Simulation summary

| compound | symmetry | measured | method | volume [Å³/atom] |
|---|---|---|---|---|
| SrCuSn2 | Cmcm | volume 25.24 Å³/atom (diffraction) | r2SCAN+rVV10 | 25 |
| rhombohedral Zn3InGaO6 | No. 160 | - | DFT (r2SCAN) | 12 |
| orthorhombic V2Al5Ge5 | No. 63 | volume 16.61 Å³/atom (293 K, diffraction) | DFT (r2SCAN) | 16 |
| triclinic PtSc7Mo12O48 | No. 1 | - | DFT (r2SCAN) | 18 |
| monoclinic CsAlTe3 | No. 14 | - | DFT (r2SCAN) | 42 |
| orthorhombic SrPdGa3 | No. 63 | - | DFT (r2SCAN) | 20 |
| tetragonal BiOBr | No. 129 | volume 20.64 Å³/atom (diffraction) | DFT (r2SCAN) | 22 |
| hexagonal KAuTe | No. 194 | volume 30.36 Å³/atom (diffraction) | DFT (r2SCAN) | 31 |
| rhombohedral Si8Te7Se | No. 160 | - | r2SCAN+rVV10 | 24 |
| Cu2CdSiSe2S2 | C2 | - | r2SCAN+rVV10 | 20 |
| monoclinic AuGaTe | No. 14 | - | DFT (r2SCAN) | 26 |
| cubic Ga7AlBi8 | No. 216 | - | r2SCAN+rVV10 | 32 |
| Ti3Sn2O10 | Cmm2 | - | DFT (r2SCAN) | 11 |
| orthorhombic Pd3Ge2 | No. 63 | - | DFT (r2SCAN) | 16 |
| Pb2SnO4 | P42/mbc | - | DFT (r2SCAN) | 18 |
| YBi7Cd16Sb8O48 | R3 | - | r2SCANh | 14 |